Crystal & Space group & Case & Theory & Remark & Highest-frequency Γ mode without LO–TO splitting [cm⁻¹] & expt. \\
\hline
TiNbCN & P3m1, No. 156 & - & SevenNet-0 (machine-learned potential) & without LO-TO splitting & 608 & - \\
rock-salt BaTe & Fm$\bar{3}$m, No. 225 & - & DFT-PBE & without LO-TO splitting & 89 & - \\
wurtzite ZnS & - & uniaxial strain ∥ [0001]: +1% & AM05 & without LO-TO splitting & 328 & unstrained ZnS (F-43m): highest zone-centre phonon = 277 cm⁻¹ (Raman scattering at room temperature) \\
rock-salt YS & Fm-3m & +2% uniaxial strain along [110] & DFT-r2SCAN & without LO-TO splitting & 292 & - \\
Ca3BN3 & P4/mmm & -3.6% biaxial strain in the (001) plane, other dimensions held & DFT-PBEsol & without LO-TO splitting & 1744 & - \\
tetragonal ZnF$_2$ & - & at 12 gigapascals & DFT-PBEsol & without LO-TO splitting & 587 & ZnF2 (rutile, P42/mnm) at ambient pressure: highest zone-centre phonon = 522 cm⁻¹ (single crystal, B2g mode) \\
D019 AlTi$_3$ & - & at 3 gigapascals & DFT-PBEsol & without LO-TO splitting & 336 & - \\
PbCl$_2$ & Fm$\bar{3}$m, No. 225 & - & DFT-PBE & without LO-TO splitting & 167 & - \\
CdCl2 & R-3m & +2.4% uniaxial strain along [11-20], other dimensions held & PBE+D4 & without LO-TO splitting & 215 & - \\
3R-AlCuO$_2$ & - & at 2 gigapascals & DFT-PBEsol & without LO-TO splitting & 763 & AlCuO2 (delafossite, R-3m) at ambient pressure: highest zone-centre phonon = 767 cm⁻¹ (powder, Raman spectroscopy) \\
Pt2CuAl & P3m1 & - & PET-OMat-S (machine-learned potential) & without LO-TO splitting & 361 & - \\
breithauptite (NiSb) & P6$_3$/mmc, No. 194 & at 10 gigapascals & PET-OMat-S (machine-learned potential) & without LO-TO splitting & 303 & - \\